DFT results

Calculations on ordered ScSn0.5Ge0.5 [P21/m, no. 11] with r²SCAN yield a volume of 21.4 Å³ per atom.
Calculations on Sn2TiAs4 [P21/m, no. 11] with r2SCAN+rVV10 yield a volume of 21.0 Å³ per atom.
Calculations on BiAgCu [P3, no. 143] with r2SCAN+rVV10 yield a volume of 21.0 Å³ per atom.
Calculations on GaMnMg2LaP4 [Pnma, no. 62] with r2SCAN+rVV10 yield a volume of 22.9 Å³ per atom.
With r2SCAN+U, we obtain for LiV5O7F [R3m] a volume of 10.7 Å³ per atom.
Calculations on Nb2ZrO7 [P21/c, no. 14] with r2SCAN+rVV10 yield a volume of 11.9 Å³ per atom.
Calculations on YCoIn2 [P2/m] with r²SCAN yield a volume of 21.5 Å³ per atom.
Calculations on Y8O11 [P212121] (no spin) with r²SCAN yield a volume of 15.8 Å³ per atom.
With r2SCAN+U, we obtain for CoZnSr3O6 [R-3c, no. 167] a volume of 12.9 Å³ per atom. Experimentally, it has a volume of 13.04 Å³/atom (295 K, diffraction).
Calculations on Bi2ZnZr [Pmmn, no. 59] with r2SCAN+rVV10 yield a volume of 23.9 Å³ per atom.
Calculations on Ta2O3I4 [C2/m] with r2SCAN+D4 yield a volume of 27.9 Å³ per atom.
With r²SCAN, we obtain for TiNb4Te8 [P63/mmc] a volume of 26.1 Å³ per atom.
Calculations on CuGe3 [P-3m1, no. 164] with r²SCAN yield a volume of 19.9 Å³ per atom.
Calculations on PdAs2S4 [R-3m] with r2SCAN+rVV10 yield a volume of 22.8 Å³ per atom.
With PBEsol, we obtain for Li4Ga3AlGe4 [P-4m2] a volume of 17.5 Å³ per atom.
With PBEsol, we obtain for Al5Au3Mg [Imm2, no. 44] a volume of 18.5 Å³ per atom.
With r²SCAN, we obtain for GaHf2N [P63/mmc, no. 194] a volume of 15.4 Å³ per atom.
Calculations on GeSb2Se7 [R-3m, no. 166] with r2SCAN+rVV10 yield a volume of 23.9 Å³ per atom.
Calculations on Cu5Se3 [P21/c, no. 14] with r2SCAN+rVV10 yield a volume of 16.8 Å³ per atom.
Calculations on Sr5GeAs2 [Pnma, no. 62] with HSE06 yield a volume of 34.5 Å³ per atom.
Calculations on HfTbNa3O5 [P2/c, no. 13] with r²SCAN yield a volume of 12.9 Å³ per atom.
Calculations on ordered NbMn2Sn0.75Ge0.25 [Pm-3m, no. 221] with r²SCAN yield a volume of 16.1 Å³ per atom.
With r²SCAN, we obtain for Co3Mn2CrB3 [Pmma, no. 51] a volume of 9.2 Å³ per atom.
Calculations on CuWO3 [Cmmm] (no spin) with r²SCAN yield a volume of 13.8 Å³ per atom.
With r²SCAN, we obtain for Nb3Si2 [P4/mbm, no. 127] (NM calculation) a volume of 15.9 Å³ per atom.
With r²SCAN, we obtain for BaMg2Te3 [P-3m1] a volume of 31.6 Å³ per atom.
Calculations on hexagonal rhenium diboride with PBEsol yield a volume of 9.0 Å³ per atom. Experimentally, ReB2 (P63/mmc) has a volume of 9.08 Å³/atom (diffraction).
Calculations on CoLaSr2O5 [Pmma, no. 51] with r2SCAN+U yield a volume of 14.1 Å³ per atom.
With r²SCAN, we obtain for In2ZnAs2Te [Cc, no. 9] a volume of 28.5 Å³ per atom.
Calculations on MgB2O4 [I-4] with r²SCAN yield a volume of 8.2 Å³ per atom.
Calculations on ZnRhW2 [Cmme, no. 67] with r²SCAN yield a volume of 14.8 Å³ per atom.
Calculations on Mn3CoGe2 [P-6m2] with r²SCAN yield a volume of 13.6 Å³ per atom.